Simulation summary

HSE06@PBE predicts that CdHfSi2O7 [C2] (-2.4% biaxial strain in the (100) plane) has a calculated smallest direct gap of 5.739 eV.
DFT (r2SCAN) predicts that tetragonal ZrHfSiGeO8 [I-4m2] has a calculated smallest direct gap of 5.768 eV.
PBE+U gives columbite TiO2 a calculated smallest direct gap of 3.058 eV. When TiO2 (anatase, I41/amd) is measured, the smallest direct gap is 3.98 eV (experiment quoted from earlier work).
HSE06@PBE gives orthorhombic barium lead zirconium oxide (BaPbZr2O6) [Pmm2] (+3% biaxial strain in the (010) plane) a calculated smallest direct gap of 4.953 eV.
DFT (LDA) predicts that rhombohedral tin silicide (SnSi11) [R3] has a calculated smallest direct gap of 0.783 eV.
DFT-PBE gives BaSrHf2O6 [P4/mmm] (+1.5% shear strain between [110] and [001]) a calculated smallest direct gap of 3.852 eV.
HSE06@PBE gives rhombohedral lanthanum yttrium aluminum oxide (LaYAl2O6) [R32] a calculated smallest direct gap of 6.722 eV.
DFT-PBEsol predicts that monoclinic Sn3GeO8 [C2/m] has a calculated smallest direct gap of 0.877 eV.
revTPSS gives tetragonal hafnium zirconium sulfide (HfZr3S8) [P-4m2] a calculated smallest direct gap of 0.890 eV.
HSE06@PBE predicts that monoclinic indium gallium aluminum phosphide (InGa2AlP4) [Cm] (-2% biaxial strain in the (010) plane) has a calculated smallest direct gap of 2.225 eV.
HSE06@PBE gives trigonal Al3Ga5Se6S2 [P3m1] (-1% biaxial strain in the (0001) plane) a calculated smallest direct gap of 2.076 eV.
PBE0 predicts that tetragonal hafnium zirconium titanium oxide (Hf2ZrTiO8) [P-4m2] (+2.4% biaxial strain in the (001) plane) has a calculated smallest direct gap of 4.714 eV.
DFT-PBEsol gives hexagonal aluminum niobium carbide (AlNbC2) [P63mc] (on the lattice of AlVC2) a calculated smallest direct gap of 0.258 eV.
PBE0@PBE predicts that BaHgPbSe3 [P-6] has a calculated smallest direct gap of 2.231 eV.
r2SCAN+D3(BJ) predicts that triclinic Zr3Se2S4 [P-1] (on the lattice of Sn3Se2S4) has a calculated smallest direct gap of 1.481 eV.
DFT-PBEsol predicts that GaPO4 [C2221] (+1.6% uniaxial strain along [010], other dimensions held) has a calculated smallest direct gap of 4.536 eV. Measurements on unstrained GaPO4 (P3121) find a band gap of 7.1 eV.